monoclinic HoP5O14 (C2/c): calculated and measured properties

### Volume
| source | value | notes |
|---|---|---|
| DFT-r2SCAN | 12.76 Å³/atom | calculated |
| experiment | 12.77 Å³/atom | diffraction |